Computed values

| Formula | Symmetry | System | Functional | Remark | Result | lab value |
|---|---|---|---|---|---|---|
| SnGeTiSiO8 | Imm2 | on the lattice of SnGeHfSiO8 | RPBE | - | calculated band gap 1.69 eV | - |
| ordered HgSe0.5Te0.5 | #115 | - | PBEsol | without LO-TO splitting | highest zone-center phonon 149 cm-1 | - |
| Nb13Mn8Al9 | R3m | - | PBE | - | volume 15.4 Å³/atom | - |
| bromellite (beryllia) | - | - | PBE+D3 | - | volume 6.9 Å³/atom | volume 6.90 Å³/atom (diffraction) |
| BiSbSeTe2 | - | two-dimensional crystal, in-plane εxx = εyy = -3% | r²SCAN+D3(BJ) | doubtful | electron affinity 3.85 eV | - |
| Sr2ScNbO6 | Amm2 | - | revPBE | doubtful | hole mass (harmonic mean over directions) 1.512 m_e | - |
| NaBaHfBiO6 | F-43m | -1.5% uniaxial strain along [110] | r²SCAN | doubtful | electron effective mass 0.36 m_e | - |
| AlLaNbO6Pb | #131 | - | r²SCAN | - | calculated band gap 0.00 eV | - |
| rock-salt GeS | Fm-3m | - | LDA | - | volume 18.5 Å³/atom | GeS (Pnma): volume 20.54 Å³/atom (diffraction) |
| SSeW | #156 | under biaxial strain of +0.8% in the (0001) plane | rev-vdW-DF2 | - | electron effective mass 0.43 m_e | - |
| C15 ZrV2 | Fd-3m | - | PBE | - | density of states within about 0.2 eV of the Fermi level 1.858 states/eV per atom | - |
| HfTi8 | #38 | under biaxial strain of -1% in the (001) plane | PET-MAD-S 1.6 (machine-learned potential) | - | volume 17.5 Å³/atom | - |
| cesium auride (CsAu) | #221 | -2.25% strain along the [111] axis, no transverse cell relaxation | LDA | - | hole mass (harmonic mean over directions) 0.087 m_e; energy relative to the unstrained cell 2.427 meV/atom; uniaxial stress, positive in tension -1.059 GPa | - |
| CrLu2Mn3 | #63 | - | PBE | - | lattice constant a 5.308 Å; lattice constant b 9.011 Å; lattice constant c 8.102 Å | - |
| CoMnSc | #38 | under biaxial strain of +2% in the (100) plane | r²SCAN+rVV10 | - | density of states within about 0.4 eV of the Fermi level 0.777 states/eV per atom; spin polarisation near the Fermi level -21.38 %; largest spin moment on one atom 3.088 μB | - |
| CNZr2 | #166 | under biaxial strain of +1.5% in the (0001) plane | r²SCAN | - | calculated band gap 0.00 eV | - |